LaY5Ta2O14 (space group C2/m); r2SCAN (remark: doubtful); CBM effective mass: 1.79 m_0
Ga3Al2As5 (space group R3m); PBE; formation enthalpy: -0.4 eV/atom
zincblende gadolinium(II) oxide(1 1 0), 7.6 Å thick film; PBE (remark: not the ground state); net magnetic moment μ: 3.5 μB per atom
hexagonal cadmium(II) telluride(11-20), 6.9 Å thick film; SCAN; computed minimum direct band gap: 2.128 eV; vs measured: CdTe (P63mc): band gap 1.47 eV (film, UV-Vis absorption)
monoclinic MnFe2Ni3 intermetallic (space group P2/m), (0 0 1)-oriented surface, 12.2 Å thick film; PBEsol; E_surf: 2.5 J/m2
tetragonal MoGeSi(1 1 0) (space group I4mm), 6.9 Å thick film; optB88-vdW; WF: 4.5 eV
B1 sodium fluoride; PBEsol; computed widest band gap in the vicinity of the Fermi level: 6.172 eV; computed ε(lowest unoccupied) − ε(highest occupied): 6.172 eV; vs measured: band gap 11.6 eV (NaCl structure)
dhcp aluminium(10-10), 12.4 Å thick film; PET-OMAD-S (machine-learned potential); E_surf: 1.0 J/m2; vs measured: Al (Fm-3m): mean surface energy 1.14 J/m² (at 23-32% of melting temperature, possibly oxidized surface, void annealing)
Sn2GeSiO8 (space group C2); PBEsol; computed band gap: 2.7 eV
B20 RuGe(0 0 1) (space group P2_13), 9.7 Å thick film; PBEsol; E_surf: 1.9 J/m2
monoclinic NiCu6 intermetallic (space group C2/m); EAM (force field); volume: 12 Å3/atom
Ti2SiGe (space group Pmmm); LAK; DOS within ~0.4 eV of E_F: 0.533 states/eV per atom
cubic niobium iron cobalt silicide (NbFeCoSi) (space group F-43m), (1 1 0)-oriented surface, 6.2 Å thick film; PBE (remark: doubtful: it includes the strain energy of another functional's geometry); E_surf: 1.9 J/m2
cubic magnesium manganese oxide (Mg3MnO4) (space group Pm-3m), neutral vacant O site (next to 4 Mg and 2 Mn), cell size N_atoms = 32; PBEsol; computed widest band gap in the vicinity of the Fermi level: 0.911 eV; computed ε(lowest unoccupied) − ε(highest occupied): 0.874 eV
NiAs-type SnCu (space group P6_3/mmc), Zn-on-Cu substitution, 1 out of 16; PBE (remark: doubtful: it includes the strain energy of another functional's geometry); ΔE_sub: 0.2 eV
hexagonal lutetium gold germanide (LuAuGe) (space group P6_3mc); PBE; volume: 20 Å3/atom; vs measured: volume 19.68 Å³/atom (diffraction)
CsCNO (space group Pnma), (100) surface, 11.7 Å film; SCAN; ionization energy: 6.1 eV
B2 iron rhodium(1 1 0), 10.5 Å thick film; PW91; net magnetic moment μ: 2.1 μB per atom
orthorhombic GeSiO4(0 1 0) (space group Cmmm), 12.3 Å thick film; PBE; electron affinity (EA): 5.8 eV
orthorhombic TiNiSi (space group Pnma), (001) surface, 10.4 Å film; LDA (remark: doubtful: it includes the strain energy of another functional's geometry); E_surf: 3.1 J/m2
hexagonal diamond elemental silicon (space group P6_3/mmc); PBEsol; computed widest band gap in the vicinity of the Fermi level: 0.299 eV; computed ε(lowest unoccupied) − ε(highest occupied): 0.299 eV; vs measured: band gap 1.2 eV (4-layer polytype, optical transmission)
hexagonal titanium tungsten nitride (TiWN2) (space group P-6m2), C-on-N substitution, x_C = 25%; r²SCAN+SOC; DOS within ~0.4 eV of E_F: 0.382 states/eV per atom
tetragonal lead tin telluride (PbSnTe2) (space group P4/mmm), (1 1 0)-oriented surface, 6.4 Å thick film; HSE06; electron affinity (EA): 3.2 eV
t-hafnium(IV) oxide(1 0 0), 3.6 Å thick film; HSE06@PBE; ionization energy: 7.3 eV
rhombohedral copper silver bromide (CuAgBr2) (space group R3m), (11-20)-oriented surface, 4.1 Å thick film; PBEsol; computed band gap: 1.4 eV
trigonal SnSiGe2 (space group P3m1), Ga-on-Sn substitution, 1 out of 9; LDA; DOS within ~0.4 eV of E_F: 0.102 states/eV per atom
cubic yttrium palladium germanide (YPdGe) (space group F-43m); PBE; volume: 22 Å3/atom
As2S3 (space group P21/c), sheet, 2 layers; PBE+D3(BJ); electron affinity (EA): 4.0 eV
tetragonal thorium silicide (Th3Si2) (space group P4/mbm), (1 0 1)-oriented surface, 7.3 Å thick film; r2SCAN; DOS within ~0.2 eV of E_F: 0.840 states/eV per atom
orthorhombic zirconium titanium silicide (ZrTiSi2) (space group Pmc2_1), (0 1 0)-oriented surface, 10.4 Å thick film; PBE; DOS within ~0.2 eV of E_F: 0.748 states/eV per atom
PdIn (space group P4/mmm), Hg substituting for In, under +1% of biaxial strain in the (001) plane, 25% Hg; PBE; DOS within ~0.4 eV of E_F: 0.414 states/eV per atom
trigonal Ta2NbCo9 intermetallic (space group P-3m1), (0001)-oriented surface, 18.9 Å thick film; PBEsol (remark: doubtful: it includes the strain energy of another functional's geometry); E_surf: 3.4 J/m2